chalcopyrite GaAs0.5P0.5 [I-42d] by DFT-HSE06 => calculated minimum direct band gap 2.00 eV, crystal density 4.72 g cm⁻³, signed distance to the hull of all other phases (positive above) 5 meV atom⁻¹ [expt.: GaAs0.5P0.5 (alloy, F-43m): smallest direct gap = 2.04 eV (polycrystal, 1e+17 carriers per cm³, 300 K, electroreflectance)]
cubic RbCdCl3 [Pm-3m] by DFT-r2SCAN => ΔHf -1.75 eV atom⁻¹ [expt.: RbCdCl3 (Pnma): formation enthalpy = -856.3 kJ/mol (by solution calorimetry)]
AgNi2Cl6 [C2/m] by DFT-r2SCAN (remark: the magnetic order is undecided) => net magnetic moment μ 0.00 Bohr magnetons per atom
Li2Mn3O4 [P-4] by DFT-r2SCAN => ΔHf -1.84 eV atom⁻¹
KPdO2(NO3) [P3] by r2SCAN+rVV10 => compression modulus 36 GPa
LaMnON [R-3m] by DFT-r2SCAN => largest atom-resolved magnetic moment 3.56 Bohr magnetons, μ_0M_s 0.00 T, magnetic energy difference ΔE = E_other − EFM (lowest-energy other order) -478.8 meV per magnetic atom
TaRu [P4/mmm] by DFT-r2SCAN => compression modulus 270 GPa
K3Zn(NO3)Cl4 [Pnma] by DFT-HSE06 => calculated Eg 5.48 eV
K2CuCoO4 [I-4] by the learned potential PET-OMATPES, at its own relaxed structure and not DFT's => equilibrium volume predicted by a machine-learned interatomic potential 14.41 Å³/atom, formation energy ΔEf with structures relaxed and evaluated by a machine-learned interatomic potential -1.278 eV atom⁻¹, MLIP energy above competing phases (MLIP-relaxed structures) 64 meV atom⁻¹
TlCoF6 [P-1] by r2SCAN+U => crystal density 5.80 g cm⁻³, signed distance to the hull of all other phases (positive above) 22 meV atom⁻¹
CaMgSi [Pnma] by LAK => V/N 26.1 Å³/atom [expt.: volume = 22.68 Å³/atom (100 K, diffraction)]
SrLaCr2O6 [P1] by r2SCAN+U => net magnetic moment μ 0.00 Bohr magnetons per atom
GaOCl [Pca21] by r2SCAN+D4 => calculated Eg 3.43 eV
KNi2S2 [I4/mmm] by r2SCAN+rVV10 => calculated Eg 0.00 eV [expt.: band gap = 0 eV (a metal, no gap)]
SiF3 [C2/m] by r2SCAN+D4 => crystal density 2.41 g cm⁻³, signed distance to the hull of all other phases (positive above) 68 meV atom⁻¹
RbNaSrBr4 [Imma] by DFT-r2SCAN => net magnetic moment μ 0.00 Bohr magnetons per atom
Ni2(AsO4)F [I41/amd] by PBE+U => net magnetic moment μ 0.00 Bohr magnetons per atom
CsPb [P42/nmc] by DFT-r2SCAN => net magnetic moment μ 0.00 Bohr magnetons per atom
LiLuO2 [P21/c], compare: structure by PBEsol against the same structure => PBEsol total energy minus that of the lower structure in the attempt's report 37 meV atom⁻¹
NaSi [P-43n] by DFT-r2SCAN => calculated Eg 1.02 eV
Li3LaO [Cmcm] by DFT-r2SCAN => V/N 22.9 Å³/atom
NaRhPb4 [I4/mcm] by DFT-r2SCAN => net magnetic moment μ 0.00 Bohr magnetons per atom
RbGd2AgS4 [Cmcm] by r2SCAN+rVV10 => ΔHf -1.83 eV atom⁻¹
vacancy-ordered double perovskite Cs2HfCl6 by DD-r2SCANH with spin-orbit coupling => difference between the lowest direct and fundamental band gaps (E_dir − Eg) in DD-r2SCANH 0.00 eV
Zr2Os3Al [P63/mmc] by DFT-r2SCAN => DOS(EF)/(mean DOS on the fuller side) 0.95, mean DOS on the fuller side of the Fermi level 0.90 per eV per atom
Na2CuPS4 [I-42m] by r2SCAN+rVV10 => ΔHf -0.75 eV atom⁻¹
Li3Mn2GeAs [P4mm] by DFT-r2SCAN => signed distance to the hull of all other phases (positive above) 48 meV atom⁻¹
SmCuS2 [P21/c] by DFT-r2SCAN (remark: 4f moments left out) => net magnetic moment μ 0.00 Bohr magnetons per atom
K3YIr2O9 [P-6m2] by DFT-r2SCAN => V/N 14.7 Å³/atom
KFe3O5 [R32] by r2SCAN+U => V/N 11.7 Å³/atom
LaBi(BO3)2 [P21] by DFT-PBE => calculated minimum direct band gap 4.11 eV
Ca(O2)2 [C2/m] by DFT-r2SCAN => ΔHf -1.18 eV atom⁻¹